DFT results

monoclinic TaTi$_{5}$O$_{12}$ [C2/m] by DFT-PBEsol → average volume per atom 11 Å³ per atom
cubic ZrN by SCAN → average volume per atom 12 Å³ per atom; vs observed: volume = 11.99 Å³/atom (diffraction)
BaHg2 [C2/c], on the lattice of BaZn2 by BEEF-vdW → mean density of states in a window of roughly ±0.4 eV centred on E$_{F}$ 0.691 states/eV per atom
rhombohedral Sc$_{4}$RhCo$_{2}$Hg [R$\bar{3}$m] by DFT-r2SCAN → average volume per atom 18 Å³ per atom
tetragonal Mg$_{6}$ZnAl [P4/mmm] by PET-OMAD-S (machine-learned potential) → bulk elastic modulus 40 GPa
tetragonal Sc$_{2}$Pd$_{9}$Ga [P4/mmm] by MACE-MPA-0 (machine-learned potential) → modulus of rigidity (Hill average) 53.21 GPa, Hill-averaged Young's modulus 141.2 GPa, elastic stiffness c11 183.7 GPa, elastic stiffness c12 111.8 GPa, elastic stiffness c13 113.7 GPa, elastic stiffness c33 180.0 GPa
HgMgTe2 [R3m] by DFT-r2SCAN → theoretical density 5.758 g/cm3, ⟨d$_{NN}$⟩ 2.812 angstrom, a-axis length 4.624 angstrom, lattice parameter c 22.43 angstrom, mean bond length between the Te site and its 4 nearest neighbours 2.823 angstrom
PbSrBiSbO6 [F-43m] by HLE17 → electron effective mass m* 0.34 m0
rhombohedral Nb$_{2}$Fe$_{3}$Ni [R$\bar{3}$m], up-up-down spin configuration by LDA (VWN) → mean density of states in a window of roughly ±0.2 eV centred on E$_{F}$ 1.843 states/eV per atom, maximum spin magnetic moment on a single atom 0.001 Bohr magnetons
tetragonal Ti$_{6}$ZnSn [P4/mmm], -3% axial strain in the [001] direction by DFT-r2SCAN → mean density of states in a window of roughly ±0.4 eV centred on E$_{F}$ 1.227 states/eV per atom, elastic strain energy 3.701 meV atom⁻¹, axial stress under uniaxial loading (tensile positive) -1.867 GPa
cubic Ta$_{3}$NbFe$_{4}$Co$_{4}$Ga$_{4}$ [P$\bar{4}$3m], biaxial ε$_{∥}$ = +1.5%, (111) plane by DFT-PBEsol → total magnetic moment per atom 0.3 μ_B/atom
YAu2GaAl [P4/nmm], +1.6% biaxial strain in the (001) plane by DFT-r2SCAN → lattice strain Δd/d$_{0}$ of the (001) planes -2.012 %
trigonal W$_{3}$Co$_{4}$Ag [P3m1] by PBEsol+DMFT → maximum PM-phase persistent d-shell moment 1.038 Bohr magnetons, max. d-shell μ$_{inst}$ 1.694 Bohr magnetons, QP mass enhancement 2.016
SrMgYTaO6 [F-43m] by DFT-r2SCAN → average volume per atom 12 Å³ per atom
monoclinic C$_{7}$H$_{8}$As$_{2}$O$_{2}$ [Cc] by rVV10 → average volume per atom 11 Å³ per atom
tetragonal V$_{2}$PdAu [P4/mmm] by DFT-HSE06 → bulk elastic modulus 210 GPa